Computed values

PBEsol run on rutile MgF2(101) surface, 10.3 Å film finished: VBM depth below vacuum = 8.36 eV
rSCAN run on In2Ga3P5 (R3m), (11-20) surface, 7.9 Å film finished: VBM depth below vacuum = 5.61 eV
PBE run on Pb5S4Se (C2/m), (100) surface, 12.3 Å film finished: VBM depth below vacuum = 4.78 eV
PBEsol run on Ga3 P2 Sb1(11-20) surface (P3m1, no. 156), 4.0 Å film finished: VBM depth below vacuum = 5.30 eV
PBEsol run on Pt4S4TeSe3, sheet (remark: doubtful) finished: VBM depth below vacuum = 6.24 eV
PBEsol run on orthorhombic ZnSiN2 (Pna21), (100) surface, 7.9 Å film finished: VBM depth below vacuum = 5.65 eV
LDA run on Bi1 Sb5 Te9 (Cm, no. 8), two-dimensional structure, 1 layer finished: VBM depth below vacuum = 5.05 eV
HSE06 run on zinc-blende GaN(110) surface (F-43m, no. 216), 6.4 Å film finished: VBM depth below vacuum = 6.55 eV; vs lab value: GaN (P63mc): ionisation energy 7.5 eV (p-type; sum of electron affinity and band gap)
PBE run on β-Ge3N4 (P63/m), (0001) surface, 6.2 Å film finished: VBM depth below vacuum = 6.19 eV
HSE06@PBE run on Ga1 In1 Se2 (P-3m1, no. 164), two-dimensional structure, 4 layers finished: VBM depth below vacuum = 5.46 eV
PBEsol run on Al1 As3 Ga2(11-20) surface (P3m1, no. 156), 10.1 Å film finished: VBM depth below vacuum = 5.09 eV
PBEsol run on Pb2 Se1 Te1(11-20) surface (R-3m, no. 166), 4.4 Å film finished: VBM depth below vacuum = 4.76 eV
PBE run on In1 N3 Sc2(10-10) surface (P-3m1, no. 164), 8.4 Å film finished: VBM depth below vacuum = 3.71 eV
PBEsol run on Hg2 S1 Se1(11-20) surface (P3m1, no. 156), 8.5 Å film finished: VBM depth below vacuum = 5.57 eV
PBE0@PBE run on Cd1 Cl4 Mg1 (P2/c, no. 13), two-dimensional structure, 2 layers finished: VBM depth below vacuum = 9.31 eV
HSE03 run on Bi2 Ge1 Te4 (R-3m, no. 166), two-dimensional structure, 1 layer finished: VBM depth below vacuum = 5.45 eV
r2SCAN run on diamond cubic Si (Fd-3m), (111) surface, 15.8 Å film, hydrogen-capped finished: VBM depth below vacuum = 4.90 eV
r2SCAN run on rock-salt SrO(110) surface, 3.6 Å film finished: VBM depth below vacuum = 3.27 eV
r2SCAN run on Ag1 Cr1 P2 Se6 (C2, no. 5), two-dimensional structure, 1 layer finished: VBM depth below vacuum = 5.68 eV
HSE06@PBE run on Mg1 O2 Zn1(11-20) surface (R3m, no. 160), 8.1 Å film finished: VBM depth below vacuum = 6.99 eV
LDA run on S1 Se1 Sn1 (P2_1/m, no. 11), two-dimensional structure, 2 layers finished: VBM depth below vacuum = 6.29 eV
PBEsol run on Hf1 O4 Ti1(100) surface (Pmn2_1, no. 31), 5.8 Å film finished: VBM depth below vacuum = 7.62 eV
PW91 run on HfO2 (P42/nmc), (100) surface, 9.0 Å film finished: VBM depth below vacuum = 4.97 eV
PBE+D3 run on Ba1 F6 Ge1(11-20) surface (R-3m, no. 166), 3.7 Å film finished: VBM depth below vacuum = 8.70 eV
rev-vdW-DF2 run on 2H-WS2, two-dimensional structure, 5 layers finished: VBM depth below vacuum = 5.36 eV; vs lab value: WS2 (R3m): ionisation energy 5.74 eV (film, 1 layer)
HSE06@PBE run on Al1 In1 O3(10-10) surface (P6_3/mmc, no. 194), 11.4 Å film finished: VBM depth below vacuum = 6.81 eV
AM05 run on Hf1 S4 Sn1(010) surface (Pc, no. 7), 18.9 Å film finished: VBM depth below vacuum = 5.86 eV
PBE run on Al2 B3 N5(100) surface (C2, no. 5), 9.4 Å film finished: VBM depth below vacuum = 5.67 eV
HSE06@PBE run on Br2 Cs3 H1(11-20) surface (P-6m2, no. 187), 9.8 Å film finished: VBM depth below vacuum = 4.52 eV
PBE run on Al2 In3 P5(11-20) surface (R3m, no. 160), 6.1 Å film finished: VBM depth below vacuum = 5.44 eV
HSE06@PBE run on Li1 P1 Zn1, (110)-cut slab, about 14 Å thick finished: VBM depth below vacuum = 4.66 eV
PBEsol run on Al2 As5 Ga1 In2(11-20) surface (R3m, no. 160), 6.2 Å film finished: VBM depth below vacuum = 5.13 eV